MACE-MPA-0 (machine-learned potential) run on Hf3N8Ta5 in Amm2 finished: arithmetic mean of the Voigt and Reuss shear moduli = 161.4 GPa, E_VRH = 415.6 GPa, Poisson's ratio (Voigt–Reuss–Hill average) = 0.288, longitudinal wave speed c_L in a polycrystal = 6.077 km s⁻¹, transverse sound velocity v_t of the polycrystalline aggregate = 3.317 km s⁻¹, elastic-constant Debye temperature T_D = 495.5 K
WC run on Co2AuCu2In in P3m1, at 16 GPa finished: DOS near E_F (about ±0.2 eV) = 0.959 states/eV per atom, spin polarisation of the electronic states near the Fermi level = -52.06 %, largest atomic spin magnetic moment = 0.927 μB
MS-B86bl run on Ag2AlCl6Na in Fm-3m finished: cell volume per atom = 25.1 Å³ per atom
r²SCAN run on Ge4NiPt3Zr4 in Pm, -1.5% uniaxial strain along [010] finished: unit-cell edge length a = 6.703 Å, lattice parameter b = 3.897 Å, unit-cell parameter c = 7.654 Å, theoretical density = 10.79 g cm⁻³, mean NN distance = 2.577 Å, minimum distance from Pt to its nearest neighbors = 2.497 Å
r²SCAN run on Ni3Pt4Sn in I4/mmm, spins alternating (100) planes finished: DOS near E_F (about ±0.4 eV) = 0.882 states/eV per atom, largest atomic spin magnetic moment = 0.908 μB, E − E(FM start) = 38.83 meV per Ni atom
r²SCAN run on Zr3VO in Cmcm, no spin finished: theoretical bandgap = 0.00 eV
HSE06+D3(BJ) run on ordered Sc2Se1.5Te1.5 in R-3m finished: theoretical bandgap = 0.97 eV
GGA-PBEsol run on Fe3Hf4Mn in P4/mmm finished: cell volume per atom = 14.8 Å³ per atom
MACE-MPA-0 (machine-learned potential) run on RuTi3Zn2 in P4/mmm finished: minimum optical phonon frequency ω_min at the Γ point (imaginary modes negative) = 104.5 cm^-1
GGA-PBEsol run on Nb2C in P-3m1, +1.5% biaxial strain in the (10-10) plane finished: DOS near E_F (about ±0.2 eV) = 0.426 states/eV per atom, average band velocity magnitude at E_F = 4.013 10⁵ m/s, strain energy E_s = 4.989 meV/atom, average in-plane stress (tensile positive) = 4.727 GPa
r²SCAN run on rock-salt YSe in Fm-3m finished: cell volume per atom = 23.9 Å³ per atom; vs measured: volume 23.76 Å³/atom (diffraction)
DFT-LDA run on SSe5SnTi2 in Cm finished: DOS near E_F (about ±0.2 eV) = 0.366 states/eV per atom
GGA-PBEsol run on Cs2H4Mg in I4/mmm finished: cell volume per atom = 18.7 Å³ per atom; vs measured: Cs2H4Mg (Pnma): volume 23.59 Å³/atom (diffraction)
DFT-LDA run on AlCo4Pt4 in I4/mmm finished: incompressibility = 235 GPa
DD-r²SCANH run on C4H9PO4Se in Pc finished: theoretical bandgap = 6.94 eV
r²SCAN run on GaMg3Sn4 in Pmmm, +1% biaxial strain in the (001) plane, other dimensions held finished: DOS near E_F (about ±0.2 eV) = 0.406 states/eV per atom
HSE run on Pb2SnSrTe4 in P4/mmm, +2.25% shear strain between [110] and [001] finished: theoretical min. direct gap = 1.207 eV, harmonic mean of the directional hole effective masses = 0.177 mₑ
r²SCAN+rVV10 run on Al2Ge2H12N2 in P21/c finished: harmonic mean of the directional hole effective masses = 1.478 mₑ
GGA-PBEsol run on Fe7GaN2 in P4/mmm finished: theoretical density = 8.022 g cm⁻³, mean NN distance = 1.998 Å, unit-cell edge length a = 3.698 Å, unit-cell parameter c = 7.396 Å, mean Ga-site bond distance (CN = 12) = 2.599 Å
GGA-PBEsol run on CuF4Pt in Immm, +3% uniaxial strain along [100] finished: DOS near E_F (about ±0.2 eV) = 0.519 states/eV per atom, spin polarisation of the electronic states near the Fermi level = -67.20 %, largest atomic spin magnetic moment = 0.443 μB, strain energy E_s = 1.877 meV/atom, axial stress under uniaxial loading (tensile positive) = 1.431 GPa
GGA-PBEsol run on ordered In2Se0.5S0.5 in R-3m, at 2 GPa finished: cell volume per atom = 24.2 Å³ per atom
LDA (VWN) run on CoGa2MgRh4 in P4/mmm, +3.6% shear strain between [001] and [110] finished: DOS near E_F (about ±0.2 eV) = 0.832 states/eV per atom, spin polarisation of the electronic states near the Fermi level = -57.17 %, largest atomic spin magnetic moment = 1.946 μB
PBEsol+D3(BJ) run on Ba2S3Sr in P-3m1 finished: theoretical min. direct gap = 2.321 eV
DFT-LDA run on Cs2Se5 in C2/m finished: cell volume per atom = 30.6 Å³ per atom
B3LYP run on Cd3S4Sn in Pm finished: theoretical bandgap = 2.01 eV
PBE0@PBE run on Ge2N2O in Cmc21 finished: theoretical bandgap = 5.03 eV
rev-vdW-DF2 run on trigonal Se, +4.5% uniaxial strain along [11-20], other dimensions held finished: minimum optical phonon frequency ω_min at the Γ point (imaginary modes negative) = 112.7 cm^-1
HSE06+D3(BJ) run on C6H18B3Cl6N3Pb3 in R3c (remark: without LO-TO splitting) finished: highest phonon wavenumber at q = 0 (without LO–TO splitting) = 3576 cm^-1
HSE run on WRh4Al3 in I4/mmm finished: theoretical bandgap = 0.00 eV
PET-OMat-S (machine-learned potential) run on Li2MnSe4Sn in I-4, -1.5% biaxial strain in the (110) plane finished: strain energy E_s = 1.836 meV/atom, average in-plane stress (tensile positive) = -0.773 GPa
SevenNet-0 (machine-learned potential) run on AsB8N2P3Sb2 in C2 finished: incompressibility = 112 GPa
r²SCAN run on GaNiU in P-62m finished: net magnetization = 0.73 μB/atom; vs measured: saturation moment per atom 0.433 μB (single crystal, along c)